Computed values

When C5H3Cl2N in Fmm2 is calculated with evGW@r²SCAN, the calculated bandgap energy is 7.2 eV.
When Ga$_{4}$Al$_{3}$InAs$_{6}$P$_{2}$ in Cm is calculated with DFT-HSE06, the calculated bandgap energy is 1.8 eV.
We ran DFT-HSE06 on Ag3NbS3Te in R3m and found that its calculated bandgap energy is 2.3 eV.
When Pb$_{2}$Ti$_{4}$O$_{9}$F$_{2}$ in C2/m (+2% biaxial strain in the (010) plane, other dimensions held) is calculated with PBE0, the calculated bandgap energy is 4.5 eV. As measured, unstrained Pb2Ti4O9F2 (C2/m) has a band gap of 3.0 eV (powder, UV-visible diffuse reflectance).
We ran MS-B86bl on BaAg$_{2}$SiO$_{3}$Se in Cmm2 and found that its calculated bandgap energy is 0.5 eV.
We ran DFT-HSE06 on B$_{2}$PN in Amm2 and found that its calculated bandgap energy is 1.0 eV.
We ran DFT-HSE06 on Pb$_{4}$Sn$_{3}$S$_{6}$Se in Cm (+2% uniaxial strain along [010]) and found that its calculated bandgap energy is 0.5 eV.
When ordered Ge$_{1.5}$Si$_{0.5}$C in Cm (at 5 GPa) is calculated with DFT-HSE06, the calculated bandgap energy is 0.0 eV.
When Cd$_{4}$SnSiO$_{8}$ in P2/m (at 6 GPa) is calculated with HSE06@PBE, the calculated bandgap energy is 2.4 eV.
When MoRu$_{4}$Al$_{3}$ in Fmmm is calculated with DFT-r2SCAN, the calculated bandgap energy is 0.0 eV.
When KHBr$_{2}$ in I4/mcm is calculated with rSCAN, the calculated bandgap energy is 5.2 eV.
We ran PBEsol+DMFT on HfNbCPb in P-3m1 and found that its calculated bandgap energy is 0.0 eV.
We ran TASK on CsRb$_{2}$BiO$_{4}$ in I-42m and found that its calculated bandgap energy is 3.2 eV.
We ran DFT (LDA) on Sn$_{2}$CdO$_{2}$I$_{2}$ in C2/m and found that its calculated bandgap energy is 1.4 eV.
When tantalum pentoxide in P-1 (on the lattice of V2O5) is calculated with HSE06+D3(BJ), the calculated bandgap energy is 4.8 eV. When unstrained Ta2O5 (phase not stated) is measured, the band gap is 4.0 eV (approximate).
When Cd2Hg4Se3S3 in P1 (-1% biaxial strain in the (010) plane) is calculated with DFT-HSE06, the calculated bandgap energy is 0.6 eV.
When γ-nickel is calculated with LDA (VWN), the calculated bandgap energy is 0.0 eV. In the lab, it shows a band gap of 0 eV (a metal, no gap).
When SnSe in I4/m is calculated with DFT-HSE06, the calculated bandgap energy is 1.7 eV. Experiment gives SnSe (orthorhombic, Pnma) a band gap of 0.9 eV.
We ran DFT-HSE06 on La2GeI2 in R-3m (at 8 GPa) and found that its calculated bandgap energy is 0.3 eV.
We ran DFT-HSE06 on YScN2 in C2/m (-1.5% uniaxial strain along [010]) and found that its calculated bandgap energy is 1.0 eV.
We ran DFT (LDA) on an isolated sheet of SnMoS$_{4}$ (+3.2% biaxial strain in its plane) and found that its calculated bandgap energy is 0.3 eV.
When Rh2USi2 in I4/mmm, tetragonal is calculated with HSEsol, the calculated bandgap energy is 0.0 eV.
We ran DFT-HSE06 on Sr3Ru2O7 in I4/mmm (+5.4% shear strain between [110] and [001]) and found that its calculated bandgap energy is 0.0 eV.
We ran DFT-r2SCAN on cubic titanium disulfide (+1.12% shear strain between [001] and [110]) and found that its calculated bandgap energy is 0.0 eV. In experiments on unstrained TiS2 (1T, P-3m1), the band gap is 0.17 eV.